GeSc4Se2Sn in P2/m, No. 10
functional: vdW-DF3-opt2
atomic volume: 21 Å^3/atom

Fe3Zn in Fm-3m, No. 225
functional: DFT (PBEsol)
formation energy from the elements: 0.1 eV/atom

Ru4PtNi in Cm, Cm order with 50% unlike pairs
functional: optPBE-vdW
density of states within about 0.4 eV of the Fermi energy: 1.207 states/eV per atom

BFe2Ni in I-4, No. 82, under uniaxial strain of +1% in the [001] direction, other dimensions fixed
functional: hybrid DFT (HSE06)
magnetic moment per atom: 1.6 μB/atom

Ni3Ti4 in P6/mmm, No. 191
functional: DFT (PBEsol)
lowest zone-center optical phonon frequency (negative if imaginary): 156.2 cm^-1

Be4CdTe5 in I-4m2, No. 119
functional: GFN1-xTB (tight binding)
compression modulus: 76 GPa

LiSmAu2P2 in P-3m1
functional: DFT (PBEsol)
density of states within about 0.2 eV of the Fermi energy: 1.518 states/eV per atom
spin polarization around the Fermi energy: 86.97 %
max. atomic spin moment ms: 5.322 μB

CrO3Si in Pmma, No. 51, parallel spin alignment
functional: optB86b-vdW+U
atomic volume: 12 Å^3/atom

beta-MnO2 in P42/mnm, No. 136, (001)-plane biaxial strain: +0.75%
functional: DFT (r2SCAN)
atomic volume: 9 Å^3/atom
measured: unstrained MnO2 (P42/mnm): volume = 9.25 Å³/atom (diffraction)

ClF in P21/c, No. 14
functional: r2SCAN+D3(BJ)
unit-cell edge length b: 3.776 Å
unit cell dimension c: 6.378 Å
theoretical density: 2.521 g cm⁻³
mean NN distance: 1.663 Å
lattice angle β of the conventional cell: 104.6 deg

orthorhombic perovskite KNbO3, under +3% shear between [001] and [100]
functional: hybrid DFT (HSE06)
remark: doubtful: the cells may differ in a second way, such as a distortion that only some of them made, so their differences needn't come from the stated change
effective mass of electrons: 0.56 m₀

CuPt in Pmmn, No. 59
functional: vdW-DF3-opt1
density of states within about 0.2 eV of the Fermi energy: 0.534 states/eV per atom
average Fermi velocity: 5.518 10⁵ m/s

C12H14N4O6Zn in P-1, No. 2, at 1 GPa
functional: PET-OMAD-S+D3(BJ) (machine-learned potential)
remark: without LO-TO splitting
maximum zone-center phonon frequency (no LO-TO splitting): 3129 cm^-1

MnCo7 in Fm-3m, +1% biaxial strain in the (110) plane
functional: WC
calculated energy band gap: 0.0 eV

AgCrLiO4 in I-4, No. 82
functional: DFT (PBEsol)
remark: doubtful
directionally averaged hole effective mass (harmonic mean): 7.086 m₀

F6NO2Sb in Cmmm, No. 65, at 2 GPa
functional: r2SCAN+D3(BJ)
calculated smallest direct gap: 4.277 eV

B2CrFe in Cmcm, No. 63
functional: DFT (r2SCAN)
calculated energy band gap: 0.0 eV

Cd6SSe2Te3 in C2/m, No. 12
functional: PET-MAD-S 1.6 (machine-learned potential)
lowest zone-center optical phonon frequency (negative if imaginary): 32.25 cm^-1

Sr2Mn3Bi2O2 in I4/mmm, spins ferromagnetic
functional: SOGGA11
magnetic moment per atom: 0.9 μB/atom

C6H6AlIO2 in P-1, No. 2, at 1 GPa
functional: r2SCAN+D3(BJ)
remark: doubtful
effective mass of electrons: 3.46 m₀

Rb2CuVCl6 in P-3m1
functional: MACE-MPA-0 (machine-learned potential)
atomic volume: 27 Å^3/atom

MgZr4N5 in Immm, +3% biaxial strain in the (001) plane
functional: AM05
calculated energy band gap: 0.0 eV

Al2O6SrZr in R32, No. 155, cell parameters taken from BaAl2ZrO6
functional: QSGW+BSE
lowest direct exciton binding energy: 0.742 eV
lowest optically allowed excitonic transition energy: 5.639 eV
real part of the complex refractive index at 589 nm with excitonic effects: 1.995

Cr3Cu7 in C2/m, No. 12
functional: DFT (r2SCAN)
remark: not the ground state
density of states within about 0.2 eV of the Fermi energy: 0.455 states/eV per atom
spin polarization around the Fermi energy: 8.54 %
max. atomic spin moment ms: 3.583 μB

Hf2V3Rh in R-3m, -1% biaxial strain in the (0001) plane
functional: PET-OMAD-S (machine-learned potential)
strain energy: 2.312 meV/atom
average in-plane normal stress (+ tensile, − compressive): -2.373 GPa

C18H4I4N4S4 in P-1, No. 2, at 2 GPa
functional: rVV10
directionally averaged hole effective mass (harmonic mean): 2.651 m₀

GaIn3O16V4 in C2, No. 5
functional: DFT (r2SCAN)
formation energy from the elements: -2.3 eV/atom

Bi2In5P2Sb in C2, No. 5
functional: DFT (r2SCAN)
smallest first-neighbour distance of antimony: 2.828 Å
maximum first-shell Sb–neighbour separation r_max: 2.853 Å

Cu7Ni5 in Cmmm, No. 65
functional: BEEF-vdW
density of states within about 0.4 eV of the Fermi energy: 0.884 states/eV per atom
spin polarization around the Fermi energy: -22.25 %
max. atomic spin moment ms: 0.279 μB

Al4AsInPSb3 in P1, No. 1, ordering with P1 symmetry, 80% of pairs unlike
functional: MS1
ΔE relative to the Cm configuration: -0.742 meV/atom

BaCaPb in Pnma, No. 62, (100)-plane biaxial strain: -1.5%
functional: hybrid DFT (HSE06)
calculated smallest direct gap: 0.702 eV

Ag2BaPd in Cmcm, No. 63, under biaxial strain of +1.6% in the (100) plane, other dimensions fixed
functional: DFT (r2SCAN)
mean NN distance: 2.855 Å
smallest first-neighbour distance of palladium: 2.765 Å
maximum first-shell Pd–neighbour separation r_max: 3.360 Å